Simulation summary

## Mo2Ti2CN3 (space group R3m, #160)
PET-OMAD-S (machine-learned potential) results
E_form: -1.00 eV atom⁻¹

## tungsten disulfide (WS2), 2D slab, +1% biaxial strain in its plane
Stillinger-Weber (force field) results
lowest zone-center optical phonon frequency (negative if imaginary): 276.4 cm^-1

## cubic perovskite lead titanate, started as Pm-3m
GW (G0W0@PBE) results
calculated minimum vertical band gap: 2.844 eV

## PbCdSTe (space group Pmmn, #59)
PET-OMAD-S (machine-learned potential) results
G_VRH: 22.02 GPa
Hill Young's modulus EH: 58.10 GPa
VRH Poisson's ratio: 0.319
polycrystalline P-wave velocity: 3.299 km s⁻¹
polycrystalline shear wave velocity: 1.700 km s⁻¹
Debye temperature derived from elastic moduli: 191.0 K

## Sr2NCl (space group R-3m)
HSE06@PBE results
calculated energy band gap: 2.94 eV

## MgFe6GaGe5 (magnesium iron gallium germanide) (space group P-6m2, #187)
GGA-PBE results
volume per atom: 13.6 Å³/atom

## La2NiSnO6 (space group Fm-3m), at 10 GPa
GGA-PBE results
lattice parameter along the a axis: 7.883 Å
crystal density: 7.474 g/cm^3
average nearest-neighbor distance ⟨dNN⟩: 2.120 Å
average nearest-neighbor distance at the 6-coordinate Ni site: 1.947 Å

## manganese bismuth (MnBi) (space group P63/mmc, #194), +2.4% biaxial strain in the (0001) plane, other dimensions held
GGA-PBEsol results
net spin moment: 1.71 μB per atom
experimental value: unstrained MnBi (NiAs type, P63/mmc): saturation moment per atom = 1.98 μB (annealed above 200 C)

## CoNiGeSi (space group P21, #4), +1% biaxial strain in the (001) plane
PET-OMat-S (machine-learned potential) results
strain energy Es: 1.667 meV atom⁻¹
half-trace of the in-plane stress tensor (compression negative): 2.223 GPa

## GeSiO4 (space group P63, #173), -2% biaxial strain in the (0001) plane
revPBE+D3(BJ) results
calculated minimum vertical band gap: 4.498 eV

## GeBi2Sb2S7 (space group P3m1, #156)
rVV10 results
hole conductivity effective mass (directional harmonic mean): 0.395 m_e

## half-Heusler titanium cobalt antimonide, +2.4% uniaxial strain along [110], other dimensions held
GW (G0W0@PBE) results
calculated energy band gap: 1.36 eV

## Mg2Cd2STe3 (space group Pmm2)
HSE06@PBE results
calculated energy band gap: 1.83 eV

## MgZnSn2O6 (magnesium zinc tin oxide) (space group R3, #146), -1% biaxial strain in the (0001) plane
GGA-PBEsol results
strain energy Es: 2.762 meV atom⁻¹
half-trace of the in-plane stress tensor (compression negative): -3.593 GPa

## Ba2BiTaO6 (barium bismuth tantalum oxide) (space group Amm2, #38), started as Cm
GGA-PBEsol results
calculated minimum vertical band gap: 0.720 eV
experimental value: Ba2BiTaO6 (R-3): band gap = 3.2 eV (film, 40 nm, optical absorption)

## CsInMoWO8 (space group P3m1, #156)
GGA-PBE results
E_form: -2.06 eV atom⁻¹

## HfZrSiO6 (space group P3m1, #156)
GGA-PBEsol results
effective mass of electrons: 1.38 m_e

## Sr2HfNbO6 (strontium hafnium niobium oxide) (space group P4/mmm, #123)
GGA-PBE results
DOS within ~0.2 eV of EF: 0.245 states/eV per atom

## Mg3CdZn4O8 (space group Pm), -1% uniaxial strain along [001]
r2SCANh results
calculated energy band gap: 2.23 eV

## gray selenium (Se), -3.6% biaxial strain in the (0001) plane
optB88-vdW results
lowest zone-center optical phonon frequency (negative if imaginary): 125.8 cm^-1

## Y2ScAlN4 (space group P4mm)
r²SCAN results
lowest zone-center optical phonon frequency (negative if imaginary): -282.6 cm^-1

## InGa2BAs4 (space group P3m1, #156)
GGA-PBE results
volume per atom: 22.6 Å³/atom

## AlCl3, sheet, -2% biaxial strain in its plane
r²SCAN results
average nearest-neighbor distance ⟨dNN⟩: 2.309 Å
thickness d from the bottommost to the topmost atom: 2.669 Å
minimum first-shell coordination distance d_min of Cl: 2.309 Å
longest center-to-vertex distance in the Cl coordination polyhedron: 2.309 Å

## MgLiSn (space group F-43m)
PET-OMAD-S (machine-learned potential) results
K0: 35 GPa